We ran DFT (PBEsol) on AlB2-type CrB2 (P6/mmm) and found that its calculated energy band gap is 0.0 eV. Experiment gives CrB2 (P6/mmm) a band gap of 0 eV (a metal, no gap).

When orthorhombic Sc2CoNiZn2 (Pmma) (2 + 2 superlattice) is calculated with DFT (PBEsol), the calculated energy band gap is 0.0 eV.

We ran HSE06 hybrid DFT on tetragonal CuHg2BSe2S2 (P-4) (2 + 2 superlattice) and found that its calculated energy band gap is 1.0 eV.

When orthorhombic Pb3SnSe2S2 (Pmm2) (1 + 1 superlattice) is calculated with DFT-LDA, the calculated energy band gap is 0.4 eV.

When Li4CaPbP2H2 (C2/m) (2 + 2 superlattice) is calculated with HSE06 hybrid DFT, the calculated energy band gap is 0.0 eV.

We ran MS2 on cubic CdSiO3 (Pm-3m) and found that its calculated energy band gap is 1.1 eV. Experimentally, CdSiO3 (P21/c) has a band gap of 5.1 eV (powder, 10 K, synchrotron UV-VUV luminescence excitation edge).

When trigonal ordered GaTe0.25Se0.25S0.5 (P3m1) (2 + 2 superlattice) is calculated with DFT-LDA, the calculated energy band gap is 0.2 eV.

When monoclinic ordered KSn0.5Ge0.5As0.5Sb0.25P0.25 (Pm) (2 + 2 superlattice) is calculated with r2SCAN meta-GGA, the calculated energy band gap is 0.4 eV.